With PET-MAD-S 1.6 (machine-learned potential), we obtain for ZrSnO4 in I41/amd (remark: without LO-TO splitting) a top zone-centre optical mode of 855 cm^-1.

With r2SCAN+rVV10, we obtain for Hf2Sn in Cmmm (+2% biaxial strain in the (100) plane, other dimensions held) a density of states within about 0.2 eV of the Fermi energy of 0.648 states/eV per atom, a total energy per atom referenced to zero strain of 12.93 meV atom⁻¹ and a half-trace of the in-plane stress tensor (compression negative) of 4.598 GPa.

With LDA, we obtain for Pt₂SnS₂Te₂Se₂ in Cm (remark: doubtful: the gap is so narrow that the bands may be crossed or inverted) a calculated band gap of 0.03 eV.

With HSE06, we obtain for gamma-GeSe in P63mc (remark: doubtful: it includes the strain energy of another functional's geometry) a formation energy of -0.23 eV atom⁻¹. Measurements on GeSe (Pnma) find a formation enthalpy of -50.3 kJ/mol, or -0.261 eV/atom (298.15 K, fluorine combustion calorimetry).

Calculations on CuTiHf in I4mm (uniaxial [100] strain of +3%) with r2SCAN+SOC yield a mean atomic volume of 17.0 Å³ per atom.

Calculations on ordered In₀.₅Ga₀.₅P in P3m1 (1.5 GPa) with HSE06@PBE yield a calculated band gap of 1.50 eV. Experiment gives In0.5Ga0.5P (alloy, F-43m) at ambient pressure a band gap of 1.9 eV (295 K).

With MACE-MPA-0 (machine-learned potential), we obtain for Al₉NbTa₂ in Fmmm a formation energy of -0.37 eV atom⁻¹.

With PBEsol, we obtain for GaTlLi₂Te₄ in I-4 (uniaxial [001] strain of +1%) (remark: doubtful) a static dielectric constant ε0 of 12.9.